Simulation summary

According to DFT-PBE, BiSb (space group Fm-3m) has a mean Fermi velocity of 7.270 10⁵ m/s.
At the PBE+D3(BJ) level, a two-dimensional crystal of Sb2SeTe2 (uniaxial ε = +3% along the shortest lattice translation) shows a mean electron effective mass of 0.10 electron masses.
According to rSCAN, Cu3NbTe2S2 (space group Cmm2) has a hole mass (harmonic mean over directions) of 0.465 m_e.
At the DFT-r2SCAN level, Ga6AlSb7 (space group Imm2) (-0.5% (001) biaxial strain) shows a lattice constant a of 4.326 Å, a lattice constant b of 30.25 Å, a lattice constant c of 6.161 Å, a density of 5.346 g/cm³, a mean distance to the nearest neighbour of 2.652 Å and a shortest distance from Sb to its first shell of neighbours of 2.650 Å.
At the EAM (force field) level, CoAl4 (space group I4/m) (-0.8% uniaxial strain parallel to [001]) shows a volume of 15 Å³ per atom.
According to r²SCAN+rVV10, GeSn3O4 (space group Cm) (remark: doubtful: it includes the strain energy of another functional's geometry) has a formation energy of -1.3 eV per atom.
At the MACE-MPA-0 (machine-learned potential) level, Ca3BaO (space group Pm-3m) shows a volume of 30 Å³ per atom.
According to DFT-PBE, Sr2HfSnO6 (space group I4/m) (remark: doubtful: it includes the strain energy of another functional's geometry) has a formation energy of -2.8 eV per atom.
According to DFT-PBEsol, Au5Cu3Sn8 (space group P2/m) (+2% uniaxial strain along [001], other dimensions held) has a calculated band gap of 0.0 eV.
According to DFT-PBE, Au4In3Sn (space group Pmm2) (-2.4% uniaxial strain along [001]) (remark: doubtful) has an energy relative to the unstrained cell of 2.084 meV/atom.
According to DFT-PBE, Fe3RhN (space group Pm-3m) (+1.6% biaxial strain in the (111) plane) (remark: doubtful) has a volume of 12 Å³ per atom.
At the DFT-r2SCAN level, Ga5AlN6 (space group R3) (-1.6% (0001) biaxial strain) shows a mean electron effective mass of 0.22 electron masses.
At the PBE+D3(BJ) level, MgZnNBr (space group R3m) (at 1.5 gigapascals) shows a hole mass (harmonic mean over directions) of 0.676 m_e.
Measurements on PtGe (Pnma) find a volume of 16.14 Å³/atom (diffraction). According to DFT-PBEsol, PtGe (space group P213) has a volume of 16 Å³ per atom.
At the DFT-PBE level, YSc2N3 (space group P-3m1) shows a formation energy of -1.8 eV per atom.
At the DFT-HSE06 level, a two-dimensional crystal of SnSTe (in the MoSTe lattice) shows a calculated band gap of 0.0 eV.
At the DFT-PBE level, HgCdSeTe (space group R3m) (on the lattice of HgZnSeTe) shows a mean distance to the nearest neighbour of 2.657 Å and a mean distance from the Cd site to its 4 nearest neighbours of 2.671 Å.
At the mBJ level, AlCd2InO5 (space group P63/mmc) (on the lattice of ScCd2InO5) shows a calculated band gap of 1.9 eV.
According to DFT-PBE, MoCo2Al (space group Fm-3m) (+1.5% uniaxial strain parallel to [001]) has a calculated band gap of 0.0 eV.
At the PBE+D3 level, PbCd4S4Se (space group I-4m2) shows a hole mass (harmonic mean over directions) of 1.474 m_e.
In experiments on NaBr (Fm-3m), the band gap is 7.7 eV (single crystal). According to PBE0, rock-salt NaBr (space group Fm-3m) has a calculated smallest direct gap of 6.032 eV.
At the DFT-PBEsol level, orthorhombic NiSi (space group Pnma) (remark: doubtful: the k-mesh, or the interpolation on it, may be too coarse) shows a density of states within about 0.2 eV of the Fermi level of 0.267 states/eV per atom.
At the DFT-r2SCAN level, Ge2Si3 (space group R3m) shows a mean electron effective mass of 0.29 electron masses.
According to DFT (LDA), a two-dimensional crystal of PbCl2 (in the PbBr2 lattice) has a hole mass (harmonic mean over directions) of 1.582 m_e.